Computed values

| Compound | Space group | Case | Method | Remark | Computed Eg^dir [eV] | experimental value |
|---|---|---|---|---|---|---|
| antifluorite Na2S | Fm-3m | - | optB88-vdW | - | 2.51 | - |
| half-Heusler CoZrSb | - | - | PBE0 | - | 3.25 | - |
| kesterite-type CZGeSe | - | - | r2SCAN meta-GGA | - | 0.29 | band gap 1.38 eV (powder, diffuse reflectance) |
| Ba2V2Te2O11 | P21/m | on the r2SCAN structure | r2SCANh | - | 4.37 | - |
| Tl2TeBr6 | P4/mnc | - | r2SCAN0 | - | 3.75 | optical gap 2.06 eV (optical) |
| wurtzite magnesium telluride | - | structure from r2SCAN with the rVV10 vdW correction | QSGW | - | 4.63 | band gap 3.49 eV (β, wurtzite, direct) |
| FeLa4Sb2Se10 | Pbcm | - | r2SCANh | - | 1.48 | - |
| scheelite-type lead tungsten oxide | - | geometry: r2SCAN | HSE06 hybrid DFT | - | 4.55 | band gap 4.7 eV (thermoluminescence and photocurrent) |
| spinel tritin tetranitride | Fd-3m | geometry: r2SCAN | QSGW | - | 2.09 | band gap 1.6 eV (powder, soft X-ray absorption and emission spectroscopy) |
| SnAu2K2S4 | P-1 | structure from r2SCAN with the rVV10 vdW correction | DD-r2SCANH with spin-orbit coupling | - | 3.52 | - |
| α-Li2IrO3 | C2/m | - | PBE0 | - | 2.36 | band gap 0.34 eV (optical conductivity onset) |
| ilmenite NaBiO3 | R-3 | on the r2SCAN structure | evGW0 | - | 3.41 | - |
| CdTmCsTe3 | Cmcm | structure from r2SCAN with the rVV10 vdW correction | r2SCANh | 4f levels left out | 2.42 | band gap 2.01 eV (orthorhombic) |
| CsCl-type CsI | Pm-3m | on the r2SCAN+rVV10 structure | mTASK | - | 6.92 | band gap 6.4 eV |
| CdDyCsSe3 | Cmcm | - | optB88-vdW | 4f levels left out | 2.01 | band gap 2.57 eV (single crystal, (010) face) |
| monoclinic NaSbS2 | C2/c | - | r2SCAN meta-GGA | - | 1.25 | NaSbS2 (alloy, Fm-3m): smallest direct gap 2.0 eV (film, optical absorption) |
| mercury thioindate (HgIn2S4) | Fd-3m | - | HSE06 hybrid DFT | - | 1.74 | smallest direct gap 1.75 eV (optical reflection) |
| zinc-blende GaSb | F-43m | - | r2SCAN meta-GGA | - | 0.39 | band gap 0.81 eV (zincblende, 4 K) |
| HgBaS2 | Pmc2_1 | structure from r2SCAN with the rVV10 vdW correction | r2SCANh | - | 2.03 | - |
| manganese germanium diarsenide (MnGeAs2) | I-42d | geometry: r2SCAN | G0W0 from r2SCAN | - | 1.85 | - |
| TaTlS3 | Pnma | geometry: r2SCAN | HSE06 hybrid DFT | - | 1.12 | optical gap 0.78 eV (at an unstated temperature) |
| ZrCuRbSe3 | Cmcm | structure from r2SCAN with the rVV10 vdW correction | HSE06 hybrid DFT | - | 1.00 | band gap 0.95 eV (diffuse reflectance) |
| sodium hydride (NaH) | Fm-3m | - | r2SCANh | - | 5.93 | - |
| hexagonal yttrium manganate | P6_3cm | r2SCAN+U relaxed structure | PBEsol-1/2 | - | 0.92 | optical gap 1.35 eV (powder, absorption edge) |